Calculated properties

| Compound | Space group | Method | Remark | Result | experimental value |
|---|---|---|---|---|---|
| Al8Fe4Th | I4/mmm | DFT (r2SCAN) | doubtful | C44 67.55 GPa; ν_VRH 0.202; polycrystalline longitudinal elastic wave velocity vl 6.377 km/s; shear sound speed (polycrystalline) 3.896 km/s; θD from the mean sound velocity 519.5 K | - |
| CuRh2N2Cl2 | R3m | PET-OMAD-S (machine-learned potential) | - | C44 20.54 GPa; ν_VRH 0.369; polycrystalline longitudinal elastic wave velocity vl 5.119 km/s; shear sound speed (polycrystalline) 2.334 km/s; θD from the mean sound velocity 327.0 K | - |
| ordered Hf0.2Ti0.8N | R-3m | SevenNet-l3i5 (machine-learned potential) | - | C44 153.0 GPa; ν_VRH 0.290; polycrystalline longitudinal elastic wave velocity vl 7.923 km/s; shear sound speed (polycrystalline) 4.305 km/s; θD from the mean sound velocity 663.0 K | - |
| B2 RuHf | - | optB88-vdW | - | C44 76.93 GPa; ν_VRH 0.292; polycrystalline longitudinal elastic wave velocity vl 4.912 km/s; shear sound speed (polycrystalline) 2.663 km/s; θD from the mean sound velocity 343.7 K | - |
| ordered Zn0.75Hg0.25Te | P6_3mc | Stillinger-Weber (force field) | - | C44 16.79 GPa | - |
| ordered Hg0.5Zn0.5Se | P3m1 | PBE+D3(BJ) | doubtful | C44 14.95 GPa; ν_VRH 0.360; polycrystalline longitudinal elastic wave velocity vl 3.341 km/s; shear sound speed (polycrystalline) 1.561 km/s; θD from the mean sound velocity 176.3 K | - |
| Co9PtFeMn | P3m1 | MACE-MPA-0 (machine-learned potential) | - | C44 69.00 GPa | - |
| rock-salt ZrN | - | DFT (r2SCAN) | - | C44 123.9 GPa; ν_VRH 0.253; polycrystalline longitudinal elastic wave velocity vl 8.082 km/s; shear sound speed (polycrystalline) 4.645 km/s; θD from the mean sound velocity 669.6 K | C44 = 138 GPa (295 K, neutron scattering), Poisson's ratio = 0.25, Debye temperature = 515 K (B1, calorimetric, computed per mole of metal atoms, not per mole of all atoms, low-temperature specific heat) |
| ordered Na3OBr0.5I0.5 | P4/mmm | SevenNet-0 (machine-learned potential) | - | C44 21.29 GPa | - |
| MoZrNa2O6 | R3 | PET-OMAD-S (machine-learned potential) | - | C44 47.27 GPa; ν_VRH 0.288; polycrystalline longitudinal elastic wave velocity vl 6.439 km/s; shear sound speed (polycrystalline) 3.514 km/s; θD from the mean sound velocity 508.0 K | - |
| PdPtF6 | R-3 | PET-OMat-S (machine-learned potential) | - | C44 30.86 GPa | - |
| TaNbWC3 | P3m1 | PET-OMAD-S (machine-learned potential) | - | C44 185.6 GPa; ν_VRH 0.311; polycrystalline longitudinal elastic wave velocity vl 6.206 km/s; shear sound speed (polycrystalline) 3.253 km/s; θD from the mean sound velocity 490.9 K | - |